Computed values

## orthorhombic Al2TaNbO8 in Immm
GGA-PBEsol results
average volume per atom: 10.3 Å³/atom

## tetragonal TiIr2Al in I4/mmm
HSE results
average volume per atom: 14.1 Å³/atom

## Ru2Si in Fm-3m
HSE results
average volume per atom: 14.3 Å³/atom

## hexagonal copper(II) sulfide in P63mc, +2.4% biaxial strain in the (0001) plane
r²SCAN results
average volume per atom: 17.6 Å³/atom
lab value: unstrained CuS (P63/mmc): volume = 17.01 Å³/atom (diffraction)

## tetragonal ZrRh2Au in P4/mmm
r²SCAN results
average volume per atom: 16.0 Å³/atom

## tetragonal SrCdSi in I-4m2
PET-MAD-S 1.6 (machine-learned potential) results
average volume per atom: 26.5 Å³/atom

## tetragonal SrNiGeN in P4/nmm
GGA-PBEsol results
average volume per atom: 15.9 Å³/atom

## trigonal InGa3P3Sb in P3m1, -1.6% biaxial strain in the (11-20) plane
r²SCAN results
average volume per atom: 23.2 Å³/atom

## hexagonal Hf4AlC2Te in P-6m2
r²SCAN results
average volume per atom: 17.1 Å³/atom

## H2InBr5 in P1
r2SCAN+D3(BJ) results
average volume per atom: 28.6 Å³/atom

## tetragonal PdZnF4 in I-4
PET-OMat-S (machine-learned potential) results
average volume per atom: 16.7 Å³/atom

## tetragonal Y2LaNi in P4mm
DFT-LDA results
average volume per atom: 25.0 Å³/atom

## trigonal SrMgAu2Si2 in P-3m1
r2SCAN+SOC results
average volume per atom: 20.2 Å³/atom

## KNa2Au3SbP in R3m, -0.8% biaxial strain in the (0001) plane
r2SCAN+rVV10 results
average volume per atom: 24.1 Å³/atom

## hexagonal Fe3InSn2 in P6/mmm
GGA-PBEsol results
remark: not the ground state
average volume per atom: 17.1 Å³/atom

## trigonal WCdInF6 in P312
vdW-DF-cx results
remark: doubtful: the cells may be in different spin or electronic states, so their differences needn't come from the stated change
average volume per atom: 20.0 Å³/atom